Calculated properties

## orthorhombic ordered Zr0.5Ti2.5S4 in #65, uniaxially strained by -3% along [001]
optB88-vdW results
density of states within about 0.4 eV of the Fermi level: 0.745 states/eV per atom

## tetragonal TaCu2Al5 in #139
DFT (r2SCAN) results
volume: 14.4 Å³ per atom

## monoclinic Au7Ag2In2 in #12
DFT (r2SCAN) results
remark: doubtful
lattice constant a: 9.223 Å
lattice constant c: 5.341 Å
longest distance from Au to its first shell of neighbours: 3.316 Å

## cubic Mn3Ga in #221
DFT-PBEsol results
formation energy: 0.02 eV per atom

## monoclinic ordered Si0.5Sn0.5 in #8, under biaxial strain of -1.5% in the (001) plane
PET-OMat-S (machine-learned potential) results
energy relative to the unstrained cell: 4.334 meV/atom
mean in-plane stress, positive in tension: -1.564 GPa

## trigonal Pd2AuCoSn4 in #164
DFT-PBEsol results
remark: without LO-TO splitting
highest zone-center phonon: 242 cm⁻¹

## tetragonal La2Ni2In in #127
SCAN results
computed band gap: 0.00 eV
experiment: band gap = 0 eV (tetragonal Mo2FeB2 type, metallic, no gap)

## trigonal KMnBiCl6 in #149, FM state
BEEF-vdW results
largest spin moment on one atom: 4.485 μB

## cubic ordered Ba0.5Sr0.5ZrO3 in #225
DFT-PBEsol results
density: 5.811 g/cm³
mean distance to the nearest neighbour: 2.252 Å

## orthorhombic MgYAu2 in #38
WC results
density of states within about 0.2 eV of the Fermi level: 0.521 states/eV per atom
mean Fermi velocity: 4.849 10⁵ m/s

## Mg2HfGeO6 in R3, R3 order with 23% unlike pairs
DFT-PBEsol results
formation energy: -2.68 eV per atom

## orthorhombic ordered In0.25Al0.75P0.25Sb0.75 in #25
DFT (r2SCAN) results
longitudinal speed of sound in a polycrystal: 4.836 km/s
transverse speed of sound in a polycrystal: 2.721 km/s
elastic Debye temperature: 295.9 K

## monoclinic Pd3CoPtNi5 in #6, using the Fe3CoPtNi5 cell parameters
DFT-PBEsol results
mean distance to the nearest neighbour: 2.435 Å
mean distance from the Pd site to its 12 nearest neighbours: 2.528 Å

## monoclinic CsNaZnS2 in #15, uniaxially strained by -1.5% along [100]
SCAN+rVV10 results
computed band gap: 2.97 eV

## PbRuO3 in Pnma, at 6 GPa
DFT (r2SCAN) results
remark: doubtful
volume: 12.0 Å³ per atom

## tetragonal V4CrMn in #123, under biaxial strain of +2.4% in the (100) plane
DFT-PBEsol results
computed band gap: 0.00 eV

## rhombohedral Sc3In3WO12 in #146
CHGNet 0.3.0+D3(BJ) (machine-learned potential) results
shear modulus (Hill average): 50.87 GPa
Young's modulus (Hill average): 136.7 GPa
elastic constant C11: 209.5 GPa
elastic constant C12: 128.3 GPa
elastic constant C13: 103.4 GPa
elastic constant C33: 222.3 GPa

## trigonal Ag8Li in #164, uniaxially strained by -1.5% along [0001]
DFT (r2SCAN) results
mean transverse strain: 0.401 %

## orthorhombic Al2CrTeO8 in #65
PET-OMat-S (machine-learned potential) results
remark: without LO-TO splitting
highest zone-center phonon: 775 cm⁻¹

## tetragonal W2Cu5Pt7Au2 in #121
DFT (r2SCAN) results
density of states within about 0.4 eV of the Fermi level: 0.612 states/eV per atom

## trigonal Sr3MgFe2O9 in #156
PBEsol+DMFT results
largest lasting moment of a d shell in the paramagnet: 2.854 μB
largest instantaneous moment of a d shell: 3.122 μB

## monoclinic ordered WAl0.5In0.5Se4 in #8
PET-OMAD-S (machine-learned potential) results
lowest optical phonon at the zone centre (negative if imaginary): 36.87 cm⁻¹

## orthorhombic Ag2Al in #65, uniaxially strained by +0.5% along [010]
SevenNet-l3i5 (machine-learned potential) results
volume: 17.2 Å³ per atom

## cubic CoV in #221
DFT-PBEsol results
volume: 11.7 Å³ per atom